LiTaN2 (lithium tantalum nitride) in R-3m by WC → theoretical direct band gap 1.854 eV
Mg2GeSiO6 in R3, +4.5% shear, axes [11-20] and [0001] by GGA-PBEsol → theoretical direct band gap 4.346 eV
La2O2Se in P-3m1 by HSE03 → theoretical direct band gap 3.485 eV
cadmium indium selenide in I-42m, at 1.5 gigapascals by GLLB-SC → theoretical direct band gap 1.611 eV [lab value: CdIn2Se4 (α, P-42m) at ambient pressure: smallest direct gap 1.64 eV (optical absorption)]
Ga2BP3 in Imm2, at 5 GPa by PBE0@PBE → theoretical direct band gap 2.553 eV
NaLiS (sodium lithium sulfide) in P6_3/mmc by r²SCAN → theoretical direct band gap 3.834 eV
lanthanum niobate in C2/c, lattice parameters set to YNbO4 values by GGA-PBE → theoretical direct band gap 3.897 eV [lab value: LaNbO4 (C2/c): optical gap 4.35 eV (from a fit that allows for excitons, at an unstated temperature, by diffuse reflectance, on a powder)]
ScInY2O6 (scandium indium yttrium oxide) in R3 by r2SCAN0 → theoretical direct band gap 6.777 eV
rhombohedral BiAlO3 in R3c, +2% biaxial strain in the (0001) plane, other dimensions held by GGA-PBEsol → theoretical direct band gap 2.958 eV
arsenic telluride in C2/m, +1.6% strain along the [100] axis, no transverse cell relaxation by PBEsol+D3 (remark: doubtful: the gap is so narrow that the bands may be crossed or inverted) → theoretical direct band gap 0.402 eV [lab value: unstrained As2Te3 (monoclinic, C2/m): band gap 1.0 eV (0 K)]
Pb2HgS3 (lead mercury sulfide) in P-3m1 by WC → theoretical direct band gap 0.461 eV
wurtzite aluminum nitride in P6_3mc by HSE06@PBE → theoretical direct band gap 5.618 eV [lab value: band gap 6.2 eV (wurtzite, 298 K)]
beta-Ge3N4 in P63/m by PBE0@PBE → theoretical direct band gap 4.456 eV
In2GaP3 in Imm2, +0.8% uniaxial strain along [010] by HSE06@PBE → theoretical direct band gap 1.584 eV
HfZrTi2O8 in Pm, -0.75% uniaxial strain along [010] by HSE06+D3(BJ) → theoretical direct band gap 4.806 eV
Zn4Ta2O9 (zinc tantalum oxide) in P-3c1 by HSE06@PBE → theoretical direct band gap 5.141 eV
AlBP2 in P3m1 by LDA → theoretical direct band gap 1.354 eV
orthorhombic Sb2Se3 in Pnma, -2.25% biaxial strain in the (100) plane, other dimensions held by r2SCAN+D3(BJ) → theoretical direct band gap 1.059 eV [lab value: unstrained Sb2Se3 (orthorhombic, Pnma): smallest direct gap 1.17 eV (298 K)]
ordered GaP0.5As0.5 in P3m1, +1.6% (0001) biaxial strain by GGA-PBEsol → theoretical direct band gap 0.591 eV [lab value: GaP0.5As0.5 (alloy, F-43m): smallest direct gap 2.04 eV (polycrystal, 1e+17 carriers per cm³, 300 K, electroreflectance)]
Hf3ZrO8 in P2/m, at 3 GPa by LDA → theoretical direct band gap 3.619 eV
YIn2GaN4 in I4/mmm, on the lattice of YSc2GaN4 by GGA-PBEsol → theoretical direct band gap 0.834 eV
SrAl2ZrO6 in I-42m, at 10 GPa by mBJ → theoretical direct band gap 3.912 eV
Ba2ZrTiO6 (barium zirconium titanium oxide) in P4mm, biaxially strained by +3% in the (001) plane, cell otherwise fixed by GGA-PBEsol → theoretical direct band gap 2.300 eV
HfZrSi2O8 in I-4m2 by GGA-PBE → theoretical direct band gap 5.216 eV